First-principles data

Crystal & Symmetry & System & experiment & Functional & Remark & Result \\
\hline
hexagonal LaPdCd & P-62m, no. 189 & - & - & phonons alone in r²SCAN, at 300 K & - & r2SCAN electron mean free path at room temperature 4.1 nm \\
MAX-phase Sc2GaC & - & - & - & r²SCAN & - & total magnetic moment per atom 0.00 μ_B/atom \\
rhombohedral Zr2CN & R-3m, no. 166 & - & - & linear response in r²SCAN & - & λ_e-ph 0.49 \\
ScZn2 & P6/mmm & - & - & r²SCAN+rVV10 & - & total magnetic moment per atom 0.00 μ_B/atom \\
tetragonal Li2BaGeSe4 & I-42m, no. 121 & - & band gap = 2.4 eV (tetragonal) & HSE06 & - & calculated VBM–CBM gap 2.30 eV \\
tetragonal Au2Be & I4/mmm, no. 139 & - & - & PBEsol & - & ρ_el-ph (T = 300 K, lowest-resistivity direction) 6.77 μΩ cm; resistivity anisotropy ρ_max/ρ_min 1.04; Ziman resistivity ρ_e-ph at T = 77 K 1.29 μΩ cm; phonon-limited TCR at room temperature 0.36 % per K; Drude relaxation time at room temperature 9.9 fs; Drude plasma frequency ω_p from PBEsol 8.50 eV \\
cubic Li2CaSn & Fm-3m, no. 225 & - & - & r²SCAN+rVV10 & - & total magnetic moment per atom 0.00 μ_B/atom \\
rhombohedral La4Th & R-3m, no. 166 & - & - & PBEsol & - & ω_ln 6.7 meV; intrinsic London penetration depth 69 nm; clean-limit coherence length 14 nm; superconducting gap anisotropy on the Fermi surface 21 %; λ × mean-squared phonon energy 99 meV² \\
fluorite-type AuIn2 & - & - & density = 10.3 g/cm³ & PBEsol & - & mass per unit volume 10.13 g cm⁻³; DOS at E_F 0.34 per eV per atom \\
monoclinic Sr2VO4(OH) & P2_1/c, no. 14 & - & - & r²SCAN & - & total magnetic moment per atom 0.00 μ_B/atom \\
NaAu & P63/mmc & wavelength: 633, thickness: 10 & - & PBEsol, for the best-conducting or the mean polarisation & - & ħω_p of the lowest plasmon (most conductive polarisation or polarisation average) 6.55 eV \\
orthorhombic NaCdAs & Pnma, no. 62 & - & - & HSE06+D3 & - & calculated VBM–CBM gap 0.42 eV \\
orthorhombic NbBr2F2 & Immm, no. 71 & - & - & HSE06 & - & calculated VBM–CBM gap 2.89 eV \\
Sr-åkermanite (Sr2MgSi2O7) & P-421m & - & - & r²SCAN & - & total magnetic moment per atom 0.00 μ_B/atom \\
orthorhombic CuWO2(AsO4) & Pnma, no. 62 & - & - & r²SCAN & - & calculated Kane parameter E_p for the transition across the lowest direct bandgap 0.01 eV \\
K2BaPt3P3 & P-6m2 & - & - & r²SCAN, for the best-conducting or the mean polarisation & above a zero of ε1 at 1.39 eV that is too damped to count & ħω_p of the lowest plasmon (most conductive polarisation or polarisation average) 4.05 eV \\
monoclinic Cs4PtAu3 & P2/m, no. 10 & - & - & r²SCAN+rVV10 & - & total magnetic moment per atom 0.00 μ_B/atom \\
tetragonal Ta4N5 & I4/m, no. 87 & - & - & r²SCAN & - & total magnetic moment per atom 0.00 μ_B/atom \\
orthorhombic KAg5Se & Cmcm, no. 63 & - & - & r²SCAN+rVV10 & - & E_f -0.28 eV per atom \\
rhombohedral PbBi2S4 & R-3m, no. 166 & - & - & PBEsol & - & calculated minimum direct band gap 0.82 eV \\
monoclinic Sn4Sb3 & C2/m, no. 12 & - & - & r²SCAN+rVV10 & - & E_f 0.01 eV per atom \\
monoclinic LiMgAlSe3 & Cm, no. 8 & - & - & a calculation of effective masses (r²SCAN on HSE06's structure, without spin-orbit coupling) & - & r2SCAN-calculated average m_h* 1.09 m₀; electron effective mass for density of states calculations 0.30 m₀; electron effective mass in the lightest direction 0.18 m₀; heaviest principal electron mass 0.50 m₀; energy of the next band above the CBM at the same k-point, relative to the CBM 1.32 eV; DOS effective mass m_d* for holes 2.09 m₀ \\
monoclinic NaAlSiO4 & Cc, no. 9 & - & NaAlSiO4 (P32): volume = 13.44 Å³/atom (300 K, diffraction) & r²SCAN & - & atomic volume 13.0 Å3/atom \\
hexagonal palladium monohydride (PdH) & P6_3mc, no. 186 & - & PdH (NaCl type, Fm-3m): superconducting temperature = 9 K (approximate value) & isotropic Eliashberg theory in r²SCAN & - & superconducting critical temperature T_c (isotropic Migdal–Eliashberg, r2SCAN) 1.8 K \\